DFT results

When cubic RuIr in Pm-3m, #221 is calculated with PBE (remark: doubtful), the total-energy difference E − E_P4/mmm is 632.9 meV per atom.

We ran r²SCAN+D3(BJ) on orthorhombic LaEuAl8 in Cmmm, #65 (remark: doubtful: it includes the strain energy of another functional's geometry) and found that its ΔEf is -0.34 eV/atom.

When tetragonal Y2CoGa8 in P4/mmm, #123 is calculated with r²SCAN+rVV10, the N(E) within ~0.4 eV of EF is 0.320 states/eV per atom.

When orthorhombic Ni3Fe in Pmmn, #59 is calculated with PET-OMat-S (machine-learned potential), the mean atomic volume is 11.0 Å³ per atom. In the lab, Ni3Fe (Pm-3m) shows a volume of 11.14 Å³/atom (diffraction).

We ran PET-MAD-S 1.6+D3(BJ) (machine-learned potential) on rhombohedral Ga4TeSe2S in R3m, #160 and found that its bulk elastic modulus is 31 GPa.

When trigonal HfMoC in P3m1, #156 is calculated with PET-OMat-S (machine-learned potential), the elastic stiffness coefficient c44 is 66.76 GPa, the polycrystalline Poisson's ratio ν (Hill average) is 0.317, the aggregate compressional wave velocity VP is 5.249 km/s, the speed of sound (shear waves, polycrystal) is 2.719 km/s and the Debye temperature from elastic constants is 374.4 K.

We ran PBEsol on orthorhombic ZrTaV2Si4 in Pmmm, #47 and found that its N(E) within ~0.2 eV of EF is 0.618 states/eV per atom.

We ran PBE on a two-dimensional crystal of WMoSSe3 (remark: doubtful) and found that its conduction band minimum below the vacuum level is 3.57 eV.

When orthorhombic W2GeSi3 in Amm2, #38 (uniaxial strain ε = +1% along [100]) is calculated with PBE, the strain energy Es is 1.749 meV per atom and the uniaxial stress (tension positive) is 4.056 GPa.

We ran PBEsol on calcite-type sodium nitrate (under an applied pressure of 8 GPa) (remark: without LO-TO splitting) and found that its highest-frequency Γ mode without LO–TO splitting is 1468 cm-1. In the lab, NaNO3 (R-3c) shows a highest zone-centre phonon of 1384 cm⁻¹ (powder, film, micro-Raman).

When cubic aluminum arsenide in Fm-3m, #225 (lattice parameters set to AlP values) is calculated with WC, the N(E) within ~0.2 eV of EF is 0.320 states/eV per atom and the avg. Fermi velocity vF is 7.751 10⁵ m/s.

When monoclinic Zr3Ti2O10 in C2/m, #12 is calculated with LDA, the computed energy gap is 2.30 eV.

We ran LAK on tetragonal TiVO4 in P-42_1m, #113 (ε_biax = +0.5% in the (001) plane) and found that its magnetization M is 0.17 Bohr magnetons per atom.

When trigonal Sn2SSe3 in P-3m1, #164 (ordering with P-3m1 symmetry, 25% of pairs unlike) is calculated with PBE+D3(BJ), the ΔEf is -0.41 eV/atom.

When CuPt-ordered Ga2PAs (uniaxial strain ε = +1.5% along [11-20]) is calculated with GFN1-xTB (tight binding), the strain energy Es is 1.339 meV per atom and the uniaxial stress (tension positive) is 1.261 GPa.

When monoclinic SnPbSi2P2As2 in Cm, #8 (lattice parameters set to SnPbGe2P2As2 values) is calculated with r2SCAN, the N(E) within ~0.4 eV of EF is 0.262 states/eV per atom.

We ran PBEsol on tetragonal CrNbSe2O10 in P4, #75 (lattice parameters set to CrNbS2O10 values) and found that its average nearest-neighbor distance is 1.708 Å and its mean bond length between the Se site and its 4 nearest neighbours is 1.700 Å.

When monoclinic Nb3AsP2 in C2, #5 is calculated with LAK (remark: doubtful: it includes the strain energy of another functional's geometry), the ΔEf is -0.88 eV/atom.

We ran PET-MAD-S 1.6 (machine-learned potential) on WMoAl10 in P312 and found that its mean atomic volume is 15.1 Å³ per atom.

When AgAl5S8 in F-43m (at 6 GPa) is calculated with PBE, the electron effective mass m* is 0.25 m_0.

We ran PBEsol on ZnTe in P63mc and found that its volumetric mass density is 5.726 g cm⁻³, its average nearest-neighbor distance is 2.627 Å, its a is 4.288 Å, its length of lattice vector c is 14.06 Å and its mean bond length between the Te site and its 4 nearest neighbours is 2.629 Å. In experiments on ZnTe (zincblende, F-43m), the density is 5.64 g/cm³.

We ran PBEsol on MnFe2Co4Ni5 in Pmmm (+1.2% uniaxial strain along [001]) and found that its N(E) within ~0.4 eV of EF is 1.046 states/eV per atom, its spin polarisation of the electronic states near the Fermi level is -17.57 %, its highest spin moment of any atom is 2.696 μB and its uniaxial stress (tension positive) is 1.998 GPa.

We ran optB88-vdW on NbCd in Pmma and found that its N(E) within ~0.2 eV of EF is 0.819 states/eV per atom and its avg. Fermi velocity vF is 3.722 10⁵ m/s.

We ran vdW-DF-cx on SnGeO3 in C2/m (+0.75% biaxial strain in the (001) plane) and found that its electron effective mass m* is 0.46 m_0.

When rhombohedral Na2TaNbO6 in R3, #146 ((0001) in-plane biaxial strain of +1.5%, no out-of-plane cell relaxation) is calculated with AM05 (remark: doubtful), the orientationally averaged effective hole mass (harmonic average) is 2.829 m_0.

We ran PBEsol on tetragonal BaMgHfZrO6 in I-4, #82 and found that its computed minimum vertical band gap is 3.840 eV.

When monoclinic AgCu2Ge in Pm, #6 (uniaxial strain ε = -4.5% along [010]) is calculated with r2SCAN (remark: doubtful), the strain energy Es is 6.549 meV per atom.

We ran LDA on orthorhombic RuCu3Al8 in C222, #21 and found that its mean atomic volume is 14.4 Å³ per atom.

We ran r²SCAN+rVV10 on monoclinic SnGeS2Se2 in P2/m, #10 and found that its mean atomic volume is 23.2 Å³ per atom.

We ran LDA on MnFe2 in C2/m (+1.5% biaxial strain in the (001) plane) and found that its magnetization M is 0.00 Bohr magnetons per atom.

When trigonal Ge3Sn in P3m1, #156 is calculated with MACE-MPA-0 (machine-learned potential), the mean atomic volume is 26.3 Å³ per atom.

When trigonal Al2Cu in P-3m1, #164 is calculated with PBEsol, the lowest Γ-point phonon frequency excluding acoustic modes (imaginary reported as negative) is 160.7 cm-1.